Computed values

With HSE, we obtain for monoclinic Ag(C₄H₆N₂S)(NO₃) in #4 a computed E_gap of 3.83 eV.
Calculations on tetragonal SnTiO₄ in #113 (non-spin-polarized) with HSE yield a computed E_gap of 3.68 eV.
With r2SCAN+rVV10, we obtain for orthorhombic InY₂Se in #63 a computed E_gap of 0.00 eV.
With HSE, we obtain for rhombohedral Ag₂ZnC₂O₆ in #148 a computed E_gap of 3.10 eV.
Calculations on tetragonal Al₁₆Pb₇CaTe₃₂ in #97 with HSEsol yield a computed E_gap of 1.58 eV.
Calculations on rhombohedral ordered Mg₀.₅Hg₀.₅O in #166 with DD-RSH-CAM with spin-orbit coupling yield a computed E_gap of 4.19 eV.
With HSE, we obtain for brannerite-type magnesium metavanadate a computed E_gap of 4.16 eV.
Calculations on trigonal Nb₂Ba₄O₉ in #150 with HSEsol yield a computed E_gap of 5.27 eV.
Calculations on orthorhombic SrGeO₂ in #59 with an optimally tuned hybrid with spin-orbit coupling yield a computed E_gap of 3.84 eV.
With DD-r2SCANH, we obtain for orthorhombic LiSi₃P₃ in #55 a computed E_gap of 1.44 eV.
With DD-r2SCANH, we obtain for orthorhombic CuErBaS₃ in #63 (remark: 4f levels left out) a computed E_gap of 2.42 eV.
With r²SCAN, we obtain for LiGa3As2Te2 in P-4m2 a computed E_gap of 1.00 eV.
Calculations on triclinic CdAg₂SiTeSe₃ in #1 with HSE yield a computed E_gap of 1.76 eV.
Calculations on cubic InGe₆₃ in #215 (non-spin-polarized) with r²SCAN yield a computed E_gap of 0.00 eV.
With GW (G0W0@r2SCAN), we obtain for monoclinic Ta₂Sm₂O₇Cl₂ in #12 (start: r²SCAN) (remark: 4f levels left out) a computed E_gap of 5.16 eV.
With r²SCAN, we obtain for tetragonal TaNiO₄ in #109 a computed E_gap of 0.83 eV.
Calculations on rhombohedral GaInAsP in #160 with HSE06 with spin-orbit coupling yield a computed E_gap of 1.11 eV.
Calculations on monoclinic GeAs in C2/m with DD-r2SCANH with spin-orbit coupling yield a computed E_gap of 1.02 eV. Measurements on it find a band gap of 0.8 eV (monoclinic layered, single crystal, 77 K, scanning tunnelling spectroscopy).
Calculations on hexagonal Al₃CuEr₃Si₂ in #189 with LDA (remark: 4f levels left out) yield a computed E_gap of 0.00 eV.
Calculations on monoclinic Zn₂Ge₂SbP₃ in #5 with HSE yield a computed E_gap of 1.42 eV.
With rev-vdW-DF2, we obtain for monoclinic CaC (calcium monocarbide) in #12 a computed E_gap of 0.00 eV.
With HSE, we obtain for tetragonal Ca₃Cs₄H₁₀ in #139 a computed E_gap of 4.10 eV.
With HSE, we obtain for monoclinic NbBa₂F₈ in #8 a computed E_gap of 2.31 eV.
With HSE, we obtain for triclinic RuCd₈Hg₇Se₈S₈ in #1 a computed E_gap of 0.28 eV.
With HSE06+D3, we obtain for rhombohedral CuSiAsTe in #160 (non-spin-polarized) a computed E_gap of 0.00 eV.
Calculations on gamma-lithium orthothiophosphate with HSE yield a computed E_gap of 3.93 eV.
With HSE, we obtain for baddeleyite-type niobium oxynitride a computed E_gap of 2.77 eV. Experiment gives NbON (P21/c) a band gap of 2.1 eV (film).
With HSE, we obtain for tetragonal CdTl₄I₆ in #128 a computed E_gap of 2.62 eV. In the lab, it shows a band gap of 2.8 eV.
Calculations on cubic MoSI in #216 with DD-r2SCANH with spin-orbit coupling yield a computed E_gap of 1.79 eV.
Calculations on orthorhombic Sn₄ScSr₂₃O₃₂ in #65 with r2SCANh yield a computed E_gap of 0.00 eV.
With HSE, we obtain for LaAgAs2 in Pbcm a computed E_gap of 0.00 eV. Measurements on it find a band gap of 0 eV (a metal, no gap).
With HSE, we obtain for MgB2O4 in Pbcn a computed E_gap of 7.07 eV.